First-principles data

- orthorhombic BaSrHfTiO6 in Pmm2: MACE-MPA-0 (machine-learned potential) G_Hill 83.65 GPa, E_VRH 208.4 GPa, highest Γ-point phonon frequency of the simulation cell 753.7 cm-1, ν_H 0.246, longitudinal sound speed in the polycrystalline material 6.133 km s⁻¹, polycrystalline transverse sound velocity 3.560 km s⁻¹
- (11-20) trigonal GaAlNAs surface in P3m1, 3.5 Å film: PBEsol specific surface energy 0.20 J m⁻²
- monoclinic Bi2Sb6SeS5Te6 in Pm: LDA mixing enthalpy with respect to R3m BiSb3Se3Te3 and R3m BiSb3S3Te3 -1.465 meV per atom
- monoclinic Hf-Ti compound HfTi in C2: PBEsol closest atom–atom distance 2.803 angstrom
- monoclinic hafnium zirconium niobium nitride (HfZrNbN3) in P21/m: PBE closest atom–atom distance 2.185 angstrom
- tetragonal lanthanum ruthenium phosphide (LaRu2P2) in I4/mmm, (101) face, 7.5 Å film: LDA electronic DOS in a window of about ±0.2 eV centered on the Fermi energy 0.789 states/eV per atom
- trigonal In3PAs2 in P3m1: PBE+D3(BJ) calculated energy band gap 0.00 eV [lab value: In3PAs2 (alloy, F-43m): band gap = 0.7 eV (0 K, transmission edge and photoluminescence)]
- (010) MnP-type nickel monogermanide surface, 6.9 Å film: WC electronic DOS in a window of about ±0.4 eV centered on the Fermi energy 0.518 states/eV per atom
- trigonal indium gallium aluminum nitride (InGa4AlN6) in P3: PBEsol volume per atom 11.8 A^3/atom
- GeTi2O6 in C2, (001) surface, 5.9 Å film: PBEsol valence band maximum below the vacuum level 6.96 eV
- hexagonal CoNiP in P-62m: LDA (remark: doubtful: it includes the strain energy of another functional's geometry) ΔE_f -0.60 eV/atom
- orthorhombic hafnium zirconium titanium oxide (HfZr2TiO8) in Cmmm: PET-MAD-S 1.6 (machine-learned potential) volume per atom 12.2 A^3/atom
- (0001) α-quartz silicon dioxide surface, 9.1 Å film: PBEsol specific surface energy 2.40 J m⁻² [lab value: SiO2 (quartz, P3121): mean surface energy = 0.78 J/m² (powder)]
- LuScOs4 in P63mc: PET-OMat-S (machine-learned potential) polycrystalline transverse sound velocity 1.964 km s⁻¹, Debye temperature derived from elastic moduli 255.4 K
- (110) thortveitite-type indium digermanate surface in C2/m, 5.3 Å film: PBE electron affinity 5.86 eV
- ZrWC2 in P-6m2, (11-20) surface, 9.3 Å film: WC (remark: doubtful: it includes the strain energy of another functional's geometry) specific surface energy 3.56 J m⁻²